Simulation summary

formula & space group & case & method & result & observed \\
\hline
monoclinic C$_{6}$H$_{18}$Si$_{2}$Se & C2/c, no. 15 & - & r2SCAN+rVV10 & mean electron mass 0.49 m_e & - \\
Ta & Im-3m & +1% biaxial strain in the (111) plane & EAM (force field) & volume 18.2 Å³/atom & unstrained Ta (Im-3m): volume = 18.06 Å³/atom (diffraction) \\
trigonal Ga$_{5}$AlN$_{3}$As$_{3}$ & P3m1, no. 156 & - & DFT-r2SCAN & volume 16.5 Å³/atom & - \\
tetragonal PtPd$_{2}$Au & P4/mmm, no. 123 & (001) plane strained biaxially by +3% & HSE12s+SOC & volume 15.7 Å³/atom & - \\